{"compound": "CaMn2C2", "space_group": "Fddd", "system": "treated as non-magnetic", "method": "PBEsol", "lattice constant a [Å]": 6.063, "lattice constant b [Å]": 8.288, "lattice constant c [Å]": 8.960, "density [g/cm³]": 5.133, "mean distance to the nearest neighbour [Å]": 2.042}
{"compound": "Pb6Se5", "space_group": "C2/m", "method": "r2SCAN", "lattice constant a [Å]": 7.414, "lattice constant b [Å]": 12.85, "lattice constant c [Å]": 7.479, "density [g/cm³]": 8.091, "mean distance to the nearest neighbour [Å]": 3.044, "β of the conventional cell [°]": 109.3}
{"compound": "CoPdSi", "space_group": "P63/mmc", "method": "r2SCAN", "lattice constant a [Å]": 3.964, "lattice constant c [Å]": 5.380, "density [g/cm³]": 8.776, "mean distance to the nearest neighbour [Å]": 2.411}
{"compound": "TmCuGe", "space_group": "P63mc", "system": "uniaxial strain ∥ [11-20]: +1.2%", "method": "PBEsol", "lattice constant a [Å]": 4.195, "lattice constant c [Å]": 7.164, "density [g/cm³]": 9.224, "mean distance to the nearest neighbour [Å]": 2.597, "shortest distance from Cu to its first shell of neighbours [Å]": 2.432, "longest distance from Cu to its first shell of neighbours [Å]": 2.446}
{"compound": "Co5BiO8", "space_group": "R-3m", "method": "PBE+U", "lattice constant a [Å]": 6.049, "lattice constant c [Å]": 15.40}
{"compound": "C8H8Fe2N8O4S2", "space_group": "P-1", "system": "at 0.5 GPa", "method": "r²SCAN+D3(BJ)", "lattice constant a [Å]": 6.190, "density [g/cm³]": 2.042, "mean distance to the nearest neighbour [Å]": 1.218, "change in volume [%]": -4.544}
{"compound": "BaNiC2O6", "space_group": "R-3m", "method": "r2SCAN", "remark": "not the ground state", "lattice constant a [Å]": 5.001, "lattice constant c [Å]": 16.64, "density [g/cm³]": 4.367, "mean distance to the nearest neighbour [Å]": 1.525}
{"compound": "K2NaUCl6", "space_group": "Fm-3m", "method": "PBEsol", "lattice constant a [Å]": 10.74, "density [g/cm³]": 2.959, "mean distance to the nearest neighbour [Å]": 2.903}
{"compound": "Zr3NiO", "space_group": "Cmcm", "system": "-3% (001) biaxial strain", "method": "r2SCAN", "lattice constant a [Å]": 3.235, "lattice constant b [Å]": 10.62, "lattice constant c [Å]": 8.995, "density [g/cm³]": 7.489, "mean distance to the nearest neighbour [Å]": 2.330, "shortest distance from Zr to its first shell of neighbours [Å]": 2.233}
{"compound": "ordered Zr2Al0.5In0.5", "space_group": "Pm", "method": "r2SCAN", "lattice constant a [Å]": 4.981, "lattice constant b [Å]": 5.995, "lattice constant c [Å]": 4.982, "density [g/cm³]": 6.525, "mean distance to the nearest neighbour [Å]": 2.881}
{"compound": "V2MoO8", "space_group": "Cmm2", "method": "r2SCAN", "lattice constant a [Å]": 3.655, "lattice constant b [Å]": 19.21, "lattice constant c [Å]": 4.072, "density [g/cm³]": 3.784, "mean distance to the nearest neighbour [Å]": 1.729, "shortest distance from V to its first shell of neighbours [Å]": 1.599, "observed": "a = 3.62, b = 19.4, c = 4.13 Å (diffraction, on the paper's own axes)"}
{"compound": "ZrSnPtSe6", "space_group": "P3m1", "system": "+3% biaxial strain in the (0001) plane", "method": "HSE06+D3", "lattice constant a [Å]": 3.869, "lattice constant c [Å]": 17.47, "density [g/cm³]": 6.442, "mean distance to the nearest neighbour [Å]": 2.651, "shortest distance from Se to its first shell of neighbours [Å]": 2.535, "longest distance from Se to its first shell of neighbours [Å]": 2.716}
{"compound": "B2Cl3I3", "space_group": "P-6", "system": "at 1 GPa", "method": "HSE06+D3", "lattice constant a [Å]": 6.758, "lattice constant c [Å]": 6.629, "density [g/cm³]": 3.222, "mean distance to the nearest neighbour [Å]": 1.917, "shortest distance from Cl to its first shell of neighbours [Å]": 1.733, "longest distance from Cl to its first shell of neighbours [Å]": 1.733}
{"compound": "bismuth selenide bromide", "space_group": "P63mc", "method": "HSE06+D3", "lattice constant a [Å]": 4.134, "lattice constant c [Å]": 13.11, "density [g/cm³]": 6.295, "mean distance to the nearest neighbour [Å]": 2.905, "observed": "BiSeBr (Pnma): density = 6.94 g/cm³ (298 K, X-ray)"}
{"compound": "Cs2PoI6", "space_group": "Fm-3m", "method": "r2SCAN", "lattice constant a [Å]": 12.00, "density [g/cm³]": 4.750, "mean distance to the nearest neighbour [Å]": 3.284, "shortest distance from I to its first shell of neighbours [Å]": 3.010, "longest distance from I to its first shell of neighbours [Å]": 3.010, "observed": "a = 11.698 Å (cubic)"}
{"compound": "HfZrMo4O16", "space_group": "C2", "system": "+0.5% biaxial strain in the (001) plane", "method": "r2SCAN", "lattice constant a [Å]": 11.56, "lattice constant b [Å]": 7.896, "lattice constant c [Å]": 7.456, "density [g/cm³]": 5.272, "mean distance to the nearest neighbour [Å]": 1.830, "shortest distance from Hf to its first shell of neighbours [Å]": 2.114}